Computed values

Q: What does GFN1-xTB (tight binding) give for ordered WS₁.₅Se₀.₅ (Pmc2₁)?
A: The volume is 17 Å³ per atom.

Q: What does DFT (PBEsol) give for In₆GaP₂As₅ (R3m)?
A: The volume is 27 Å³ per atom.

Q: What does PET-OMAD-S (machine-learned potential) give for ordered Si₀.₅Ge₀.₅ (I4̄m2)?
A: The volume is 17 Å³ per atom.

Task: estimate the PBE+D3 result for wurtzite indium phosphide (P6₃mc) (at 3 GPa).
Answer: volume 25 Å³ per atom
Experimentally, InP (F-43m) at ambient pressure has a volume of 25.03 Å³/atom (diffraction).

Task: estimate the SevenNet-l3i5 (machine-learned potential) result for Co₃PdSi₈ (Cmmm).
Answer: volume 14 Å³ per atom

Task: estimate the DFT (PBE) result for In4GaSb5 (R3m) (at 3 GPa).
Answer: volume 33 Å³ per atom

Task: estimate the DFT (PBEsol) result for YSc2InN4 (I-4m2) (-1.6% uniaxial strain along [110]).
Answer: volume 12 Å³ per atom

Task: estimate the PBEsol+D3(BJ) result for barium pernitride (I4/mmm).
Answer: volume 17 Å³ per atom
In the lab, BaN2 (C2/c) shows a volume of 18.37 Å³/atom (295 K, diffraction).